PBE predicts that In [#221] has a N(E) within ~0.2 eV of EF of 0.567 states/eV per atom and a mean Fermi speed of 12.97 10⁵ m/s. PBE+D3(BJ) predicts that SbNbS₄ [#187] (+2% biaxial strain in the (0001) plane, other dimensions held) has a N(E) within ~0.2 eV of EF of 0.712 states/eV per atom. revTPSS gives ZrTiTa₂Si₄ [#25] (on the lattice of ZrTiV2Si4) a N(E) within ~0.2 eV of EF of 0.461 states/eV per atom. r²SCAN gives CdSn₃S₃Te [#25] (remark: doubtful) a N(E) within ~0.2 eV of EF of 0.078 states/eV per atom. r²SCAN gives Pt₂SSe₃ [#156] (-1.2% uniaxial strain along [11-20]) (remark: doubtful) a N(E) within ~0.2 eV of EF of 0.149 states/eV per atom. LDA predicts that SiSn [I-4m2] (at 2 GPa) has a N(E) within ~0.2 eV of EF of 0.406 states/eV per atom and a mean Fermi speed of 12.35 10⁵ m/s. In experiments on AlRu (Pm-3m), the shear modulus is 106 GPa (polycrystal, experimental column of Table 8) and the Young's modulus is 271 GPa (polycrystal, experimental column of Table 8). PBE predicts that B2 AlRu [Pm-3m] has a N(E) within ~0.2 eV of EF of 0.828 states/eV per atom, a mean Fermi speed of 5.352 10⁵ m/s, a Hill shear modulus of 106.8 GPa, a polycrystalline Young's modulus (Hill) of 272.6 GPa, a second-order elastic constant C11 of 316.5 GPa and a second-order elastic constant C12 of 146.9 GPa. PBEsol gives Rh₃Al₄ [#8] a N(E) within ~0.2 eV of EF of 0.374 states/eV per atom. PBE gives MnP-type NiSi [#62] (at 4.5 GPa) a N(E) within ~0.2 eV of EF of 0.248 states/eV per atom. LDA gives rutile RuO₂ (-1.2% biaxial strain in the (001) plane) a N(E) within ~0.2 eV of EF of 0.539 states/eV per atom. PBEsol gives Ca₂AgSn [#38] (+2.4% biaxial strain in the (100) plane, other dimensions held) (remark: doubtful: the k-mesh, or the interpolation on it, may be too coarse) a N(E) within ~0.2 eV of EF of 0.570 states/eV per atom and a mean Fermi speed of 4.200 10⁵ m/s. PBE+D3 predicts that ZnAl [#166] has a N(E) within ~0.2 eV of EF of 0.300 states/eV per atom and a mean Fermi speed of 14.66 10⁵ m/s. PBEsol+D3(BJ) predicts that Au₃CuSn₄ [#10] has a N(E) within ~0.2 eV of EF of 0.341 states/eV per atom. RPBE gives Cu₃Mg₂CdAs₄ [#111] a N(E) within ~0.2 eV of EF of 0.520 states/eV per atom. r²SCAN gives GeSi₂C₂Sn [#44] a N(E) within ~0.2 eV of EF of 0.262 states/eV per atom. revPBE predicts that Zr3Ag [Pm-3m] (-1% biaxial strain in the (001) plane) has a N(E) within ~0.2 eV of EF of 1.395 states/eV per atom, a mean Fermi speed of 2.634 10⁵ m/s, an elastic strain energy of 1.707 meV atom⁻¹ and a mean in-plane stress (negative in compression) of -1.060 GPa.